Calculated properties

trigonal CdMgZn4Se6 (P3m1) was studied in SevenNet-0 (machine-learned potential), where its volume equals 25.2 Å³ per atom.

Within PBE+D3(BJ), a 2D sheet of monoclinic MgSn5O6 (Pm) (1-layer slab) is found to have a calculated band gap of 2.73 eV.

The (110) surface of HfTiNbN3 (I4mm) (4.4 Å film) was studied in PBEsol, where its surface energy equals 1.50 J/m².

Measurements on Ga1.5Al0.5O3 (alloy, monoclinic beta, C2/m) find a band gap of 5.15 eV (film, XPS energy loss onset). monoclinic ordered Ga1.5Al0.5O3 (Cm) was studied in PBE+D3, where its calculated widest gap near the Fermi level equals 2.402 eV and its calculated gap between filled and empty levels equals 2.402 eV.

Within HSE06@PBE, cubic Li8S3O (Pm-3m) is found to have a calculated band gap of 4.06 eV.

Within PBEsol, a (100)-oriented monoclinic Cu2NCl surface (C2) (9.5 Å thick film) is found to have an ionization potential of 5.70 eV.

A 2D sheet of NaTiWO4 was studied in r2SCAN, where its density of states within about 0.4 eV of the Fermi level equals 0.360 states/eV per atom and its largest spin moment on one atom equals 0.375 μB.

Within PBEsol, a (110)-oriented tetragonal Mn2ZnAl surface (P4/mmm) (5.8 Å thick film) is found to have a mean distance to the nearest neighbour of 2.558 Å, a distance between the film's outermost nuclei of 4.040 Å and a shortest distance between two atoms of 2.533 Å.

Within PBE+D3(BJ), a sheet of HfSnSe2Te2 (Pm) (2 layers) is found to have a mean distance to the nearest neighbour of 2.745 Å, a height between the outermost atoms of 9.950 Å and a mean spacing of the layers of 6.524 Å.

In4GaP2As3 (Imm2) was studied in PET-MAD-S 1.6 (machine-learned potential), where its lowest optical phonon at the zone centre (negative if imaginary) equals 47.73 cm⁻¹.

Within PBEsol, a neutral Ti interstitial in TiSb2 (I4/mcm) (24-atom cell, Ti-rich) is found to have a formation energy of 3.00 eV.

A neutral P self-interstitial (P(i)) in rhombohedral Ga7P4As3 (R3) (42 atoms per supercell, pure elements as reference) was studied in MACE-MPA-0 (machine-learned potential), where its formation energy equals 2.66 eV.

Within PBE, monoclinic Hf4ZrCN4 (Cm) is found to have a density of states within about 0.4 eV of the Fermi level of 0.259 states/eV per atom.

A neutral Li interstitial in InAl3O6 (R3) (40-atom cell) was studied in PBE, where its largest shift of a host atom equals 0.247 Å.

Within LDA, the (001) surface of Na3AsS4 (I-43m) (10.5 Å film) is found to have an electron affinity of 4.36 eV.

Within PBE, Bi substituting for Pb in a sheet of PbFI (under +1.5% of biaxial strain in its plane, 1 in 8) is found to have a calculated widest gap near the Fermi level of 0.933 eV and a calculated gap between filled and empty levels of 0.745 eV.

cubic ordered In0.25Ga0.75Sb (P-43m) was studied in PBEsol, where its elastic constant C11 equals 73.45 GPa, its elastic constant C12 equals 36.23 GPa and its highest zone-centre vibration of the computed cell equals 207.0 cm⁻¹.

A Cd atom occupying an In lattice site (Cd(In)) in a sheet of InTe (indium monotelluride) (1 out of 18) was studied in HSEsol, where its calculated widest gap near the Fermi level equals 1.571 eV, its calculated gap between filled and empty levels equals 0.318 eV and its largest spin moment on one atom equals 0.091 μB.

A Bi atom occupying a Sc lattice site (Bi(Sc)) in orthorhombic ScTaH2 (Pmmm) (biaxial ε_∥ = -0.75% on (001) ≡ {001}_tet, 25% Bi) was studied in optB88-vdW, where its density of states within about 0.4 eV of the Fermi level equals 0.470 states/eV per atom.

In experiments on bulk CuInSe2 (chalcopyrite, I-42d), the band gap is 1.0 eV (298 K). a (110)-oriented chalcopyrite copper indium diselenide surface (4.1 Å thick film) was studied in HSE06, where its calculated band gap equals 2.13 eV.

The (100) surface of LaSi2TaO8 (I-4m2) (3.4 Å film) was studied in PBEsol, where its ionization potential equals 6.73 eV.

Within rev-vdW-DF2, a sheet of TaSnSe4 (P2/m) (1 layer) is found to have a mean distance to the nearest neighbour of 2.627 Å, a height between the outermost atoms of 3.140 Å, a lattice constant a of 3.667 Å and a lattice constant b of 6.791 Å.

Within PBE, a (001) slab of karrooite (magnesium dititanate) (Cmcm) (10.1 Å thick film) is found to have a mean distance to the nearest neighbour of 1.855 Å, a distance between the film's outermost nuclei of 9.078 Å and a shortest distance between two atoms of 1.688 Å.

Within r2SCAN, orthorhombic FePtNi2 (Pmmm) is found to have a net magnetic moment of 1.22 μB per atom.

Within PBEsol, the (010) surface of PtCu3 (C2/m) (6.8 Å film) is found to have a surface energy of 2.04 J/m².

Within PET-OMat-S (machine-learned potential), a neutral missing Ru atom (v(Ru)) in hexagonal MoRu (P-6m2) (36-atom supercell, Mo-rich conditions) is found to have a formation energy of 2.72 eV.

A neutral Hg self-interstitial (Hg(i)) in tetragonal HgBa2CuO4 (P4/mmm) (supercell of 32 atoms) was studied in PBEsol, where its largest shift of a host atom equals 0.183 Å.

A neutral Sn-on-Hf antisite in HfSnO4 (Cmmm) (24-atom cell) was studied in HSE06@PBE, where its calculated widest gap near the Fermi level equals 4.002 eV and its calculated gap between filled and empty levels equals 4.002 eV.

In experiments on MoC (phase not stated), the work function is 3.8 eV. Within PBEsol, a (11-20)-oriented WC-type molybdenum monocarbide surface (7.3 Å thick film) is found to have a work function of 4.10 eV.

A Zr atom occupying a Lu lattice site (Zr(Lu)) in cubic LuIn3 (Pm-3m) (1 out of 8) was studied in LDA, where its density of states within about 0.4 eV of the Fermi level equals 0.374 states/eV per atom.

Within PBEsol, a neutral Pb vacancy (site 1 of 3) in Pb3GeSi3C5 (P3m1) (36-atom cell) (remark: doubtful: the moment doesn't fit the electron count, so bands are partly filled on this k-mesh) is found to have a net spin moment of the cell of 2.753 μB and a largest spin moment on one atom of 0.399 μB.

Within PBEsol, a (100)-oriented tetragonal NbGa3 surface (I4/mmm) (3.8 Å thick film) is found to have a mean distance to the nearest neighbour of 2.586 Å, a distance between the film's outermost nuclei of 2.171 Å and a shortest distance between two atoms of 2.556 Å.